Task: estimate the PET-OMat-S (machine-learned potential) result for Ge3As4 in I-43d (lattice parameters set to Zr3As4 values) (remark: without LO-TO splitting).
Answer: highest zone-center phonon frequency 269 cm-1

Task: estimate the GW (G₀W₀@r²SCAN) result for Mg5AsP7 in Cm.
Answer: theoretical band gap 1.18 eV

Q: What does BEEF-vdW give for Ti2Nb2SeS in Imma?
A: The volume is 18.7 Å³/atom.

Q: What does HSE give for anatase (titania) (biaxially strained by -1.6% in the (001) plane)?
A: The theoretical band gap is 3.76 eV.
Experimentally, unstrained TiO2 (anatase, I41/amd) has a band gap of 3.2 eV.

Q: What does r²SCAN+D3(BJ) give for hafnium triselenide (HfSe3) in P21/m?
A: The lattice constant a is 5.398 Å, the lattice constant b is 3.725 Å, the lattice constant c is 9.458 Å, the density is 7.319 g/cm³, the mean distance to the nearest neighbour is 2.531 Å and the β of the conventional cell is 97.58 °.
When HfSe3 (P21/m) is measured, a = 5.379 Å (295 K, powder X-ray diffraction, on the paper's own axes).

Task: estimate the r²SCAN result for Al3BP3As in Pmm2.
Answer: longest distance from B to its first shell of neighbours 2.150 Å

Task: estimate the HSE result for Y2OSeF2 in R-3m.
Answer: theoretical band gap 3.64 eV

Q: What does PET-MAD-S 1.6 (machine-learned potential) give for hafnium indium carbide MAX phase in P63/mmc (16 GPa)?
A: The volume is 15.8 Å³/atom.

Task: estimate the HSE result for Hg2Mg3S3Te2 in R3m.
Answer: theoretical smallest direct gap 0.327 eV and hole mass (harmonic mean over directions) 0.266 m_e

Q: What does LDA (VWN) give for Tl2Pb2S3 in C2/m (remark: doubtful: the gap is so narrow that the bands may be inverted)?
A: The hole mass (harmonic mean over directions) is 0.189 m_e.

Q: What does r²SCAN+rVV10 give for SnTaS3Se in P3m1?
A: The volume is 22.1 Å³/atom.

Q: What does MS-B86bl give for Pb5C4Ge in I-4m2?
A: The volume is 21.5 Å³/atom.

Task: estimate the HSE result for LaY2Ga in Pmm2.
Answer: density of states within about 0.2 eV of the Fermi level 1.089 states/eV per atom and mean Fermi velocity 2.334 10⁵ m/s

Task: estimate the SevenNet-0 (machine-learned potential) result for PtAuAg2 in P-6m2.
Answer: formation energy -0.02 eV/atom

Q: What does PET-MAD-S 1.6 (machine-learned potential) give for CuNbO3 in C2/m (biaxially strained by -3% in the (100) plane)?
A: The volume is 13.0 Å³/atom.
When unstrained CuNbO3 (C2/m) is measured, the volume is 13.54 Å³/atom (diffraction).

Q: What does GGA-PBEsol give for Mg2GeO4 in P-3m1?
A: The elastic constant C13 is 60.55 GPa, the elastic constant C33 is 321.7 GPa, the elastic constant C44 is 62.85 GPa, the Poisson's ratio (Hill average) is 0.266, the longitudinal speed of sound in a polycrystal is 7.035 km/s and the transverse speed of sound in a polycrystal is 3.973 km/s.
When Mg2GeO4 (Pnma) is measured, the longitudinal speed of sound is 7.4 km/s (polycrystal, 98.3% dense, 293 K, ultrasonic). When Mg2GeO4 (olivine structure, Pnma) is measured, the transverse speed of sound is 4.16 km/s (polycrystal, bulk density 4.038 g/cm3).

Task: estimate the r²SCAN result for LiVF6 in Fm-3m (remark: without LO-TO splitting).
Answer: highest zone-center phonon frequency 695 cm-1

Task: estimate the GGA-PBEsol result for SrCd2F6 in P-31m.
Answer: bulk modulus 60 GPa

Q: What does revTPSS give for Al2SiSe in I-42d (remark: doubtful: it includes the strain energy of another functional's geometry)?
A: The formation energy is -0.26 eV/atom.

Q: What does GGA-PBEsol give for Ca4Mg4SeSTe6 in Pm?
A: The mean electron effective mass is 0.24 m_e.

Q: What does revTPSS give for Mg4Cd2TeSe5 in P1 (remark: doubtful: it includes the strain energy of another functional's geometry)?
A: The energy of mixing from Mg2CdTe3 and Mg2CdSe3 in the Cc structure is 9.612 meV/atom.

Task: estimate the DFT-LDA result for Cd3SSeTe in Imm2.
Answer: mean electron effective mass 0.05 m_e

Task: estimate the optB88-vdW result for ScTiIr2 in Cmmm (lattice parameters set to ScHfIr2 values).
Answer: density of states within about 0.2 eV of the Fermi level 0.781 states/eV per atom and mean Fermi velocity 3.567 10⁵ m/s

Task: estimate the B3PW91 result for MgBe2ZnS4 in P-42m (remark: without LO-TO splitting).
Answer: highest zone-center phonon frequency 560 cm-1

Q: What does PET-OMat-S (machine-learned potential) give for Fe3SnAl2 in P4/mmm (remark: without LO-TO splitting)?
A: The highest zone-center phonon frequency is 314 cm-1.

Q: What does HSE give for In5GaAsP3Sb2 in P1?
A: The hole mass (harmonic mean over directions) is 0.109 m_e and the energy of mixing from In5GaP4Sb2 and In5GaAs4Sb2 in the C222 structure is 1.312 meV/atom.

Task: estimate the MS-B86bl result for Pd2PtSn in P4/mmm ((001) plane strained biaxially by -4.5%, remaining dimensions unchanged) (remark: doubtful: the average over energy may be far from the value at the Fermi level itself, and can even change the other way).
Answer: density of states within about 0.2 eV of the Fermi level 0.280 states/eV per atom

Q: What does HSE give for Lu2In2GaN5 in R-3m?
A: The theoretical smallest direct gap is 2.403 eV.

Task: estimate the GGA-PBEsol result for rock salt zirconium mononitride in Fm-3m ([111] axis strained uniaxially by -1.5%).
Answer: phonon-limited resistivity at 300 K 11.1 μΩ cm
Measurements on unstrained ZrN (NaCl type, Fm-3m) find a resistivity of 13.6 μΩ cm (298 K).

Q: What does DFT-LDA give for CuGaC4PN3 in R3m (remark: doubtful: the cell and its end members may not have kept one structure)?
A: The energy of mixing from CuGaC4N4 and CuGaC4P4 in the P-43m structure is -32.81 meV/atom.

Task: estimate the GGA-PBEsol result for CsK3Cu3Ag in Pmm2.
Answer: density of states within about 0.4 eV of the Fermi level 0.369 states/eV per atom, highest zone-centre vibration of the computed cell 241.3 cm⁻¹ and energy of mixing from Cs4Cu3Ag and K4Cu3Ag in the Pmm2 structure 6.386 meV/atom

Task: estimate the GFN1-xTB (tight binding) result for clausthalite (lead(II) selenide) (strained +3.6% in shear between [001] and [110]).
Answer: energy relative to the unstrained cell 1.939 meV/atom and shear stress 0.667 GPa